{"compound": "tetragonal Hf₂Zr₂O", "space_group": "P4/mmm", "method": "r2SCAN", "lattice parameter along the a axis [Å]": 4.565, "mass per unit volume [g cm⁻³]": 10.00, "mean NN distance [Å]": 2.433}
{"compound": "TaWN2", "space_group": "P-6m2", "system": "-2.4% biaxial strain in the (0001) plane", "method": "PBEsol", "lattice parameter along the a axis [Å]": 2.818, "c-axis lattice parameter [Å]": 5.821, "mass per unit volume [g cm⁻³]": 16.30, "mean NN distance [Å]": 2.175, "minimum first-shell distance around N [Å]": 2.167, "longest N bond length in the first coordination shell [Å]": 2.198}
{"compound": "monoclinic Zr₂Ta₂NbCo", "space_group": "C2/m", "system": "+2% uniaxial strain along [001]", "method": "r2SCAN", "lattice parameter along the a axis [Å]": 8.959, "lattice constant b [Å]": 5.548, "c-axis lattice parameter [Å]": 5.378, "mass per unit volume [g cm⁻³]": 10.27, "mean NN distance [Å]": 2.781, "minimum first-shell distance around Zr [Å]": 3.047}
{"compound": "orthorhombic Zn₄SSe₂Te", "space_group": "Pmm2", "system": "at 2 GPa", "method": "PBEsol", "lattice parameter along the a axis [Å]": 3.980, "lattice constant b [Å]": 7.975, "c-axis lattice parameter [Å]": 5.588, "mass per unit volume [g cm⁻³]": 5.422, "mean NN distance [Å]": 2.384, "minimum first-shell distance around Se [Å]": 2.419}
{"compound": "C14H18Au2Cl4N2", "space_group": "C2/m", "system": "-0.75% biaxial strain in the (001) plane", "method": "HSE06+D3", "lattice parameter along the a axis [Å]": 17.49, "lattice constant b [Å]": 6.748, "c-axis lattice parameter [Å]": 8.176, "mass per unit volume [g cm⁻³]": 2.749, "mean NN distance [Å]": 1.300, "minimum first-shell distance around Cl [Å]": 2.282, "experiment": "C14H18Au2Cl4N2 (C2/m): a = 17.773, b = 6.84, c = 8.373 Å (single crystal, 298 K, single-crystal X-ray diffraction, on the paper's own axes)"}
{"compound": "Y5Cu4Ga", "space_group": "P4/mmm", "system": "+2.4% uniaxial strain along [001]", "method": "r2SCAN", "lattice parameter along the a axis [Å]": 3.462, "c-axis lattice parameter [Å]": 17.88, "mass per unit volume [g cm⁻³]": 5.957, "mean NN distance [Å]": 3.021, "minimum first-shell distance around Cu [Å]": 3.009, "longest Cu bond length in the first coordination shell [Å]": 3.020}
{"compound": "monoclinic Cu₄HfZrSe₆", "space_group": "Pm", "system": "+0.8% uniaxial strain along [010]", "method": "r²SCAN+D3(BJ)", "lattice parameter along the a axis [Å]": 6.944, "lattice constant b [Å]": 3.786, "c-axis lattice parameter [Å]": 9.939, "mass per unit volume [g cm⁻³]": 6.454, "mean NN distance [Å]": 2.466, "minimum first-shell distance around Se [Å]": 2.443}
{"compound": "monoclinic Ni₄Co₂AuIn₃", "space_group": "Pm", "system": "+0.75% biaxial strain in the (001) plane", "method": "PBEsol", "lattice parameter along the a axis [Å]": 5.168, "lattice constant b [Å]": 4.050, "c-axis lattice parameter [Å]": 7.248, "mass per unit volume [g cm⁻³]": 9.806, "mean NN distance [Å]": 2.453, "minimum first-shell distance around Co [Å]": 2.330}
{"compound": "hexagonal YAl₂Ga₆", "space_group": "P6/mmm", "method": "PBEsol", "lattice parameter along the a axis [Å]": 7.894, "c-axis lattice parameter [Å]": 3.030, "mass per unit volume [g cm⁻³]": 5.698, "mean NN distance [Å]": 2.690}
{"compound": "MgGa3", "space_group": "Pm-3m", "method": "PBEsol", "lattice parameter along the a axis [Å]": 4.144, "mass per unit volume [g cm⁻³]": 5.449, "mean NN distance [Å]": 2.930}
{"compound": "orthorhombic Sn₂Si₁₁C", "space_group": "Imm2", "method": "r2SCAN", "lattice parameter along the a axis [Å]": 3.810, "lattice constant b [Å]": 3.857, "c-axis lattice parameter [Å]": 38.58, "mass per unit volume [g cm⁻³]": 3.270, "mean NN distance [Å]": 2.322}
{"compound": "tetragonal ordered Al₀.₅Ga₀.₅Te", "space_group": "P4/nmm", "system": "-1.5% biaxial strain in the (001) plane", "method": "r2SCAN", "lattice parameter along the a axis [Å]": 4.078, "c-axis lattice parameter [Å]": 11.80, "mass per unit volume [g cm⁻³]": 5.956, "mean NN distance [Å]": 2.875, "minimum first-shell distance around Al [Å]": 2.865, "longest Al bond length in the first coordination shell [Å]": 2.938}
{"compound": "α-zirconium", "space_group": "P6₃/mmc", "method": "r2SCAN", "lattice parameter along the a axis [Å]": 3.241, "c-axis lattice parameter [Å]": 5.166, "mass per unit volume [g cm⁻³]": 6.445, "mean NN distance [Å]": 3.190, "experiment": "a = 3.232, c = 5.147 Å (alpha, close-packed hexagonal), density = 6.506 g/cm³ (hexagonal, 293 K)"}
{"compound": "manganese aluminum boride MAB phase", "method": "PBEsol", "lattice parameter along the a axis [Å]": 2.870, "lattice constant b [Å]": 11.00, "c-axis lattice parameter [Å]": 2.798, "mass per unit volume [g cm⁻³]": 5.960, "mean NN distance [Å]": 1.991, "minimum first-shell distance around Mn [Å]": 2.111, "experiment": "a = 2.923, b = 11.07, c = 2.899 Å (powder X-ray diffraction, on the paper's own axes)"}
{"compound": "SnTe3", "space_group": "P4/nmm", "method": "r2SCAN", "lattice parameter along the a axis [Å]": 4.429, "c-axis lattice parameter [Å]": 13.14, "mass per unit volume [g cm⁻³]": 6.460, "mean NN distance [Å]": 3.096}
{"compound": "tetragonal barium manganese arsenide", "space_group": "I4/mmm", "method": "PBEsol", "lattice parameter along the a axis [Å]": 4.010, "c-axis lattice parameter [Å]": 13.02, "mass per unit volume [g cm⁻³]": 6.298, "mean NN distance [Å]": 2.636, "minimum first-shell distance around Ba [Å]": 3.385, "longest Ba bond length in the first coordination shell [Å]": 4.010, "experiment": "a = 4.163, c = 13.448 Å (ThCr2Si2-type tetragonal, powder X-ray diffraction)"}